{"compound": "Mn3Si", "space_group": "Fm-3m", "method": "LAK", "DOS near EF (about ±0.4 eV) [states/eV per atom]": 0.639, "spin polarization near EF [%]": 36.23, "maximum site-projected spin moment [Bohr magnetons]": 3.072, "measured": "ordered moment = 1.72 μB (single crystal, for Mn, single-crystal neutron diffraction)"}
{"compound": "hexagonal Ca1 Cu2 Zn3", "space_group": "No. 191", "system": "Na-for-Ca substitution, substitution level 1/6", "method": "DFT-PBEsol", "DOS near EF (about ±0.4 eV) [states/eV per atom]": 0.431}
{"compound": "IrCoCu2Al6", "space_group": "P3m1", "method": "SOGGA", "DOS near EF (about ±0.4 eV) [states/eV per atom]": 0.294}
{"compound": "hexagonal Au1 Cu11 Ga12 Mn12", "space_group": "No. 189", "method": "HSEsol", "DOS near EF (about ±0.4 eV) [states/eV per atom]": 0.323, "spin polarization near EF [%]": -51.66, "maximum site-projected spin moment [Bohr magnetons]": 4.021}
{"compound": "tetragonal Cu2 In2 Pd1 Pt1 Zr2", "space_group": "No. 115", "method": "DFT-PBEsol", "DOS near EF (about ±0.4 eV) [states/eV per atom]": 0.412}
{"compound": "rhombohedral Hf1 N7 Ti2 Zr4", "space_group": "No. 160", "method": "DFT-HSE06", "DOS near EF (about ±0.4 eV) [states/eV per atom]": 0.299}
{"compound": "triclinic C3 Hf2 Ta2", "space_group": "No. 2", "system": "neutral C self-interstitial, periodic cell with 35 atoms", "method": "HSE12s", "DOS near EF (about ±0.4 eV) [states/eV per atom]": 0.224}
{"compound": "tetragonal Ga2 Ir1 Ti5", "space_group": "No. 139", "system": "neutral vacancy on the Ga sublattice, periodic cell with 32 atoms", "method": "DFT-HSE06", "DOS near EF (about ±0.4 eV) [states/eV per atom]": 0.547}
{"compound": "Y3Co3In", "space_group": "Cmcm", "system": "Ga substituting for In, 1 in 6", "method": "DFT-r2SCAN", "DOS near EF (about ±0.4 eV) [states/eV per atom]": 0.805, "spin polarization near EF [%]": -22.54, "total magnetic moment per cell [Bohr magnetons]": 13.72, "maximum site-projected spin moment [Bohr magnetons]": 1.350}
{"compound": "Sc6FeZn5", "space_group": "C2/m", "system": "Y substituting for Sc (next to 1 Fe, 6 Sc and 7 Zn), 1 in 12", "method": "DFT-PBEsol", "DOS near EF (about ±0.4 eV) [states/eV per atom]": 0.708}
{"compound": "cubic ordered Mg0.5Cd1.5Ge", "space_group": "No. 224", "method": "DFT-HSE06", "DOS near EF (about ±0.4 eV) [states/eV per atom]": 0.134}
{"compound": "tetragonal Hf5 Sb4", "space_group": "No. 87", "method": "MS1", "DOS near EF (about ±0.4 eV) [states/eV per atom]": 0.835}
{"compound": "Pd5Al6", "space_group": "C2/m", "method": "DFT-HSE06", "DOS near EF (about ±0.4 eV) [states/eV per atom]": 0.253}
{"compound": "trigonal C4 Mo1 Si1 Ti2", "space_group": "No. 156", "method": "DFT-PBEsol", "DOS near EF (about ±0.4 eV) [states/eV per atom]": 0.305}
{"compound": "hexagonal Mo2 S8 W1 Zr1", "space_group": "No. 187", "system": "neutral vacancy on the Mo sublattice, periodic cell with 36 atoms", "method": "rVV10", "DOS near EF (about ±0.4 eV) [states/eV per atom]": 0.195}
{"compound": "ZrTiW2Si8", "space_group": "C222", "system": "neutral W vacancy, 24-atom cell", "method": "AM05", "DOS near EF (about ±0.4 eV) [states/eV per atom]": 0.313}
{"compound": "tetragonal Al1 Ni4 Zr5", "space_group": "No. 83", "system": "Nb-for-Zr substitution (4-fold site), substitution level 1/15", "method": "DFT-HSE06", "DOS near EF (about ±0.4 eV) [states/eV per atom]": 0.481}
{"compound": "orthorhombic In1 N1 Sc1 Ti1 Zn1", "space_group": "No. 47", "method": "DFT-PBEsol", "DOS near EF (about ±0.4 eV) [states/eV per atom]": 0.646, "Sc2TiZnN–In2TiZnN mixing energy (P4/mmm endmembers as reference) [meV/atom]": -53.91}
{"compound": "monoclinic Co1 Pd7", "space_group": "No. 12", "system": "Ru-for-Co substitution, substitution level 1/4", "method": "DFT-HSE06", "DOS near EF (about ±0.4 eV) [states/eV per atom]": 0.495, "spin polarization near EF [%]": -55.77, "total magnetic moment per cell [Bohr magnetons]": 20.47, "maximum site-projected spin moment [Bohr magnetons]": 2.742}
{"compound": "orthorhombic Ag1 Cu4 Ni8 Sn3", "space_group": "No. 47", "method": "AM05", "DOS near EF (about ±0.4 eV) [states/eV per atom]": 0.482}
{"compound": "Sc2Pt2Pd2ZnCd", "space_group": "P-4m2", "method": "DFT-PBEsol", "DOS near EF (about ±0.4 eV) [states/eV per atom]": 0.407}
{"compound": "tetragonal ordered ZrIn0.5Al0.5", "space_group": "No. 139", "method": "HSEsol", "DOS near EF (about ±0.4 eV) [states/eV per atom]": 0.503}
{"compound": "TiAgZn6", "space_group": "P4/mmm", "method": "DFT-PBEsol", "DOS near EF (about ±0.4 eV) [states/eV per atom]": 0.367}
{"compound": "trigonal Nb1 S1", "space_group": "No. 164", "system": "I-for-S substitution, substitution level 1/18", "method": "DFT-HSE06", "DOS near EF (about ±0.4 eV) [states/eV per atom]": 0.496}